SrCo₂CuO₄ in P4/mmm | r2SCAN | density of states N(E) averaged over approximately EF ± 0.4 eV 0.281 states/eV per atom | near-EF spin polarization -66.24 % | largest atomic spin magnetic moment 2.407 Bohr magnetons
Si3C in Imm2, -1.5% biaxial strain in the (001) plane | LDA | computed band gap 0.00 eV
MgPdCuGa in F-43m | HSE12s | density of states N(E) averaged over approximately EF ± 0.2 eV 0.247 states/eV per atom | average vF 13.25 10⁵ m/s | Hill shear modulus 38.71 GPa | VRH Young's modulus 103.6 GPa | elastic stiffness c11 129.9 GPa | elastic stiffness c12 95.79 GPa
Mg₂PbSiAs₄ in I-4 | r2SCAN | mass per unit volume 4.623 g/cm³ | average nearest-neighbor distance 2.469 Å | lattice constant a 6.018 Å | unit cell dimension c 11.58 Å | ⟨d⟩ from the Pb site to its 4 NNs 2.713 Å
TaNbMo4 in P-3m1 | PET-OMat-S (machine-learned potential) | lowest Γ-point phonon frequency excluding acoustic modes (imaginary reported as negative) 153.4 cm⁻¹
CaTaO3 in P4/mbm | MACE-MPA-0 (machine-learned potential) | Hill shear modulus 60.32 GPa | VRH Young's modulus 163.4 GPa | elastic stiffness c11 235.4 GPa | elastic stiffness c12 178.5 GPa | elastic stiffness c13 117.2 GPa | elastic stiffness c33 409.6 GPa
SrLaAg₂Sb₂ in P-3m1 | OFR2 | density of states N(E) averaged over approximately EF ± 0.2 eV 0.375 states/eV per atom
SrCuO₂ in Cmcm, -3% biaxial strain parallel to (010), zero out-of-plane strain | PET-OMAD-S (machine-learned potential) | lowest Γ-point phonon frequency excluding acoustic modes (imaginary reported as negative) 77.77 cm⁻¹
InSbS in P21/m, on the lattice of InAsS | r2SCAN+rVV10 | density of states N(E) averaged over approximately EF ± 0.2 eV 0.255 states/eV per atom
CdInAlSe₃Te in P1 | r2SCAN | static dielectric constant 9.7
Sr₂Ru₄Ge₂AsP in Amm2, -2% biaxial strain parallel to (100) | PBEsol | density of states N(E) averaged over approximately EF ± 0.2 eV 0.445 states/eV per atom | strain energy 10.15 meV/atom | average in-plane stress (σxx + σyy)/2 (tensile > 0) -4.688 GPa
YAgTe₂ in P2/m | PET-OMat-S+D3(BJ) (machine-learned potential) | lowest Γ-point phonon frequency excluding acoustic modes (imaginary reported as negative) 30.72 cm⁻¹
Fe₃CoNi₂ in P4/mmm | r2SCAN | elastic stiffness c13 174.6 GPa | elastic stiffness c33 266.9 GPa | elastic stiffness c44 14.13 GPa | largest atomic spin magnetic moment 2.946 Bohr magnetons | Voigt-Reuss-Hill Poisson ratio ν_VRH 0.445 | longitudinal sound velocity vl (polycrystalline) 5.197 km/s
CsVOBr₃Cl in P1 | r2SCAN+D3(BJ)-ATM (remark: doubtful: it includes the strain energy of another functional's geometry) | CsVOCl₄–CsVOBr₄ mixing energy (C2 endmembers as reference) -0.256 meV/atom
AuBiO₄ in I-4 | PET-MAD-S 1.6 (machine-learned potential) (remark: without LO-TO splitting) | highest phonon wavenumber at q = 0 (without LO–TO splitting) 610 cm⁻¹
platinum (Pt) in Fm-3m, uniaxial [001] strain of +2% | SCAN | cell volume per atom 14.8 Å³ per atom [measured: unstrained Pt (Fm-3m): volume = 15.08 Å³/atom (diffraction)]
Al₄PAs₃ in Amm2 | PBEsol | cell volume per atom 22.3 Å³ per atom
YAg₂Ga₂ in I4/mmm | HSE06 | lowest Γ-point phonon frequency excluding acoustic modes (imaginary reported as negative) 75.46 cm⁻¹
RbZnInBr₆ in P312 | PBEsol | enthalpy of formation -1.18 eV per atom
BiTaSe₄ in I4₁/a | AM05 | cell volume per atom 27.0 Å³ per atom
RhGeO₄ in Cmmm, uniaxial [010] strain of -1% | MACE-MPA-0 (machine-learned potential) | strain energy 1.126 meV/atom | stress along the uniaxial loading direction (positive for tension) -3.501 GPa
K₂InBr₅ in C2 | r2SCAN | static dielectric constant 4.9
Sc₂InAlN₄ in P4mm, +2.25% biaxial strain parallel to (001), zero out-of-plane strain | TASK | computed minimum direct band gap 1.297 eV
Ba2ZnWO6 in Fm-3m, +3.6% biaxial strain in the (110) plane | BEEF-vdW | strain energy 23.13 meV/atom | average in-plane stress (σxx + σyy)/2 (tensile > 0) 7.166 GPa
Ag2CdSnS4 in Pm | r2SCAN | minimum first-shell coordination distance d_min of S 2.385 Å | largest S–ligand distance in the first coordination shell 2.752 Å
CdHgS₂ in I-42d | PBEsol (remark: doubtful: two programs disagree under PBEsol) | directionally averaged lattice thermal conductivity κL at room temperature 1.636 W/mK | 300 K lattice thermal conductivity (LTC) transverse to the c axis 1.601 W/mK | average κL at room temperature (isotopically pure) 1.648 W/mK
Rb2Sb2STeSe2 in P1 | PET-OMAD-S (machine-learned potential) | enthalpy of formation -0.62 eV per atom
TiSnO₄ in Cmmm | HLE17 | computed minimum direct band gap 1.870 eV
GdGa₃O₆ in R3 | PBEsol | Hill shear modulus 68.12 GPa | VRH Young's modulus 180.8 GPa | max. Γ phonon freq. (computed cell) 666.0 cm⁻¹ | largest atomic spin magnetic moment 6.832 Bohr magnetons | Ga₂O₃–Gd₂O₃ mixing energy (R-3c endmembers as reference) 46.74 meV/atom | Voigt-Reuss-Hill Poisson ratio ν_VRH 0.327
BaAu₂O₂ in I4₁/amd | PBEsol | enthalpy of formation -1.15 eV per atom
CuCNSe in P6₃mc | PET-OMat-S (machine-learned potential) | K0 41 GPa
Ag₂Al₂STeSe₂ in C2, -0.5% biaxial strain parallel to (001) | r2SCAN | strain energy 0.263 meV/atom | average in-plane stress (σxx + σyy)/2 (tensile > 0) -0.342 GPa